DFT results

- KSnH$_{3}$ (Pm-3m): LDA average volume per atom 14.6 Å³ per atom
- RhSn (P63/mmc): PBE average volume per atom 19.6 Å³ per atom; vs experiment: RhSn (P213): volume 16.92 Å³/atom (diffraction)
- ZrTiS$_{2}$Se$_{2}$ (P3m1), (0001) biaxial strain, ε = -4.5%: MACE-MPA-0+D3(BJ) (machine-learned potential) average volume per atom 20.2 Å³ per atom
- ZrSiO$_{4}$ (I-4m2): CHGNet 0.3.0 (machine-learned potential) average volume per atom 11.8 Å³ per atom; vs experiment: ZrSiO4 (I41/amd): volume 10.94 Å³/atom (diffraction)
- Cd$_{5}$ZnS$_{5}$Se (P2): r²SCAN average volume per atom 24.9 Å³ per atom
- SnSi3Ge4 (Cm), Cm order with 33% unlike pairs: GFN1-xTB (tight binding) average volume per atom 24.2 Å³ per atom
- W$_{4}$SeTe$_{7}$ (Pm), (001) biaxial strain, ε = -3%: PBE+D3(BJ) average volume per atom 23.5 Å³ per atom
- cubic SrHfO3 (Pm-3m): LDA average volume per atom 13.5 Å³ per atom
- Ge$_{2}$SbGaTe$_{5}$ (P3m1): rev-vdW-DF2 average volume per atom 28.3 Å³ per atom
- Ti2CdPb (I4/mmm): PBE average volume per atom 19.8 Å³ per atom
- Pb3CdS4 (R-3m), +2% biaxial strain in the (0001) plane: SevenNet-0 (machine-learned potential) average volume per atom 25.8 Å³ per atom
- TiSiO$_{4}$ (C2), (001) biaxial strain, ε = +0.5%: rigid-ion Morse (force field) average volume per atom 20.1 Å³ per atom
- GdMnIn$_{4}$ (Cmcm): PBE+U average volume per atom 23.9 Å³ per atom
- Zn$_{5}$S$_{4}$Te (I-4m2), (001) biaxial strain, ε = +1%: PET-OMAD-S (machine-learned potential) average volume per atom 21.0 Å³ per atom
- Cs$_{2}$GeCl$_{6}$ (Fm-3m), (001) biaxial strain, ε = -2.25%: PET-MAD-S 1.6 (machine-learned potential) average volume per atom 29.8 Å³ per atom; vs experiment: unstrained Cs2GeCl6 (Fm-3m): volume 29.56 Å³/atom (diffraction)
- Li$_{2}$NbBiO$_{6}$ (R3): PBE average volume per atom 12.5 Å³ per atom